{"compound": "H2Sb2ZrO6", "space_group": "P-3m1", "method": "r²SCANh", "calculated E_g (direct) [eV]": 4.712}
{"compound": "ordered Ga0.5Al0.5As", "space_group": "Pmm2", "system": "using the GaAlP2 cell parameters", "method": "DD-PBE0", "calculated E_g (direct) [eV]": 1.657}
{"compound": "SnWMoS6", "space_group": "Cm", "system": "+2% uniaxial strain along [010], other dimensions held", "method": "HSE06+D3(BJ)", "calculated E_g (direct) [eV]": 0.995}
{"compound": "NaGaGe", "space_group": "P63/mmc", "method": "DFT-r2SCAN", "calculated E_g (direct) [eV]": 0.804}
{"compound": "ZrSe3", "space_group": "P21/m", "system": "uniaxially strained by -2% along [010]", "method": "r²SCAN+rVV10", "calculated E_g (direct) [eV]": 0.705}
{"compound": "ordered Cd0.75Zn0.25Se0.5Te0.5", "space_group": "Amm2", "method": "DFT (LDA)", "remark": "doubtful: the result may owe much to the strain of another method's geometry", "calculated E_g (direct) [eV]": 0.201}
{"compound": "Cs5AgCl4", "space_group": "I4/mmm", "system": "uniaxially strained by -0.8% along [001]", "method": "PBEsol+D3(BJ)", "calculated E_g (direct) [eV]": 1.215}
{"compound": "BiMoN3", "space_group": "Pmc21", "system": "using the YMoN3 cell parameters", "method": "DFT-HSE06", "calculated E_g (direct) [eV]": 1.483}
{"compound": "Ga3AlP2As2", "space_group": "Fmm2", "system": "+5.4% shear strain between [010] and [001]", "method": "TM", "calculated E_g (direct) [eV]": 1.198}
{"compound": "SrHfPdAs2", "space_group": "I-4m2", "method": "DFT-HSE06", "calculated E_g (direct) [eV]": 0.541}
{"compound": "CsSnSb", "space_group": "R3m", "system": "using the RbSnSb cell parameters", "method": "HSE12s", "calculated E_g (direct) [eV]": 0.650}
{"compound": "SiP", "space_group": "C2/m", "system": "uniaxially strained by -1.5% along [010]", "method": "r²SCAN+D3(BJ)", "calculated E_g (direct) [eV]": 1.458, "lab value": "unstrained SiP (Cmc21): band gap = 1.71 eV"}
{"compound": "MgZn2Sc2O6", "space_group": "R3m", "method": "DFT-HSE06", "calculated E_g (direct) [eV]": 4.263}
{"compound": "HgP2", "space_group": "Pna21", "method": "DD-RSH-CAM", "calculated E_g (direct) [eV]": 1.960}
{"compound": "InAl2B2N5", "space_group": "Imm2", "system": "+3% uniaxial strain along [001], other dimensions held", "method": "TPSS", "calculated E_g (direct) [eV]": 2.021}
{"compound": "GeSe", "space_group": "P3m1", "method": "r²SCAN+rVV10", "calculated E_g (direct) [eV]": 1.169, "lab value": "GeSe (Pnma): smallest direct gap = 1.15 eV (single crystal, room-temperature absorption)"}
{"compound": "AgInGa4S4Se4", "space_group": "P-42m", "system": "+0.75% [110]/[001] shear strain", "method": "WC", "calculated E_g (direct) [eV]": 0.639}
{"compound": "In2TlAl2Sb5", "space_group": "Imm2", "system": "P = 3 GPa", "method": "DFT-r2SCAN", "calculated E_g (direct) [eV]": 0.575}
{"compound": "In2AlP2Sb", "space_group": "Cm", "method": "DFT (LDA)", "calculated E_g (direct) [eV]": 0.386}
{"compound": "ScAl5N6", "space_group": "P3m1", "system": "(0001)-plane biaxial strain: -1.5%", "method": "DFT-HSE06", "calculated E_g (direct) [eV]": 4.164}
{"compound": "Li3TaSe4", "space_group": "P-43m", "method": "DFT-HSE06", "calculated E_g (direct) [eV]": 3.853, "hole effective mass m_h* harmonically averaged over directions [m₀]": 1.545}
{"compound": "NaHgBiBr3Cl3", "space_group": "P1", "method": "DFT-r2SCAN", "remark": "doubtful: two programs disagree under PBEsol", "calculated E_g (direct) [eV]": 3.454}
{"compound": "GaBP2", "space_group": "P3m1", "system": "+2% strain along [1-100], no Poisson relaxation", "method": "WC", "calculated E_g (direct) [eV]": 0.871}
{"compound": "CaCu2SiS4", "space_group": "I-42m", "method": "DFT-HSE06", "calculated E_g (direct) [eV]": 3.252, "hole effective mass m_h* harmonically averaged over directions [m₀]": 0.763}
{"compound": "WO3", "space_group": "P-421m", "system": "-0.75% biaxial strain in the (100) plane", "method": "DFT-HSE06", "calculated E_g (direct) [eV]": 2.739, "energy relative to the unstrained structure [meV per atom]": -0.163, "average of the two in-plane principal stresses (tension taken as positive) [GPa]": 0.039, "lab value": "unstrained WO3 (P21/c): smallest direct gap = 3.5 eV (direct optical gap, photoelectrochemical)"}
{"compound": "ordered Ge0.75Si0.25", "space_group": "P-3m1", "method": "DFT-HSE06", "calculated E_g (direct) [eV]": 0.886}
{"compound": "LuMgNO", "space_group": "P4/mmm", "system": "+3% biaxial strain in (110), no Poisson relaxation", "method": "DFT-r2SCAN", "calculated E_g (direct) [eV]": 1.395}
{"compound": "MgGa2SiN4", "space_group": "I-42m", "method": "GW (G₀W₀@r²SCAN)", "calculated E_g (direct) [eV]": 4.784}
{"compound": "AgPS", "space_group": "Pnma", "method": "r²SCAN+D3(BJ)", "calculated E_g (direct) [eV]": 0.406}
{"compound": "Sr3Al2As3P", "space_group": "C2", "method": "DFT-HSE06", "calculated E_g (direct) [eV]": 1.871}
{"compound": "SeOF2", "space_group": "Pca21", "system": "at 8 GPa", "method": "r²SCAN+D3(BJ)", "calculated E_g (direct) [eV]": 3.897}
{"compound": "ZnSe", "method": "DFT-PBEsol", "calculated E_g (direct) [eV]": 1.239, "lab value": "band gap = 2.7 eV (p-type)"}